compound & symmetry & case & theory & remark & result & expt. \\
\hline
CaTi$_2$O$_5$(010) & Pmmn & 5.9 Å thick film & MACE-MPA-0 (machine-learned potential) & - & E$_{surf}$ 0.6 J/m^2 & - \\
GeSi2N4 & R3m & In substituting for Si (6-fold site), 1 in 8 & DFT (LDA) & - & unit cell dimension a 5.642 Å; c-axis length 13.86 Å; ⟨d⟩ from the doped site to its 6 NNs 2.098 Å; atomic volume change ΔΩ/Ω$_0$ 4.643 % & - \\
orthorhombic GeS & Pnma & sheet, 1 layer & r²SCAN+rVV10 & - & conduction band minimum below the vacuum level 3.3 eV & GeS (Pnma): electron affinity 4.11 eV (photoemission ionisation energy minus band gap) \\
WZ InP(11$\bar{2}$0) & - & 10.4 Å thick film & HSE06@PBE & - & calculated direct band gap 1.921 eV & InP (P63mc): band gap 1.42 eV (nanostructure, 300 K, photoluminescence) \\
beta-GaN & - & As-on-N substitution, substitution level 1/27 & r²SCAN+rVV10 & - & calculated largest energy gap near the Fermi level 1.457 eV; calculated E$_{gap}$ (HOMO-LUMO) 1.457 eV & undoped GaN (zincblende, F-43m): band gap 3.3 eV (0 K, direct) \\
W$_4$Se$_7$S & - & Sb-on-W substitution (next to 6 Se) in a sheet, Sb doping level: 25% & LAK & doubtful & WF 5.0 eV & - \\
Ga$_2$NP(11$\bar{2}$0) & R3m & 3.5 Å thick film & DFT-PBEsol & - & conduction band minimum below the vacuum level 3.3 eV & - \\
thortveitite (Sc2Si2O7) & C2/m & - & DFT-PBEsol & - & enthalpy of formation -3.2 eV atom⁻¹ & - \\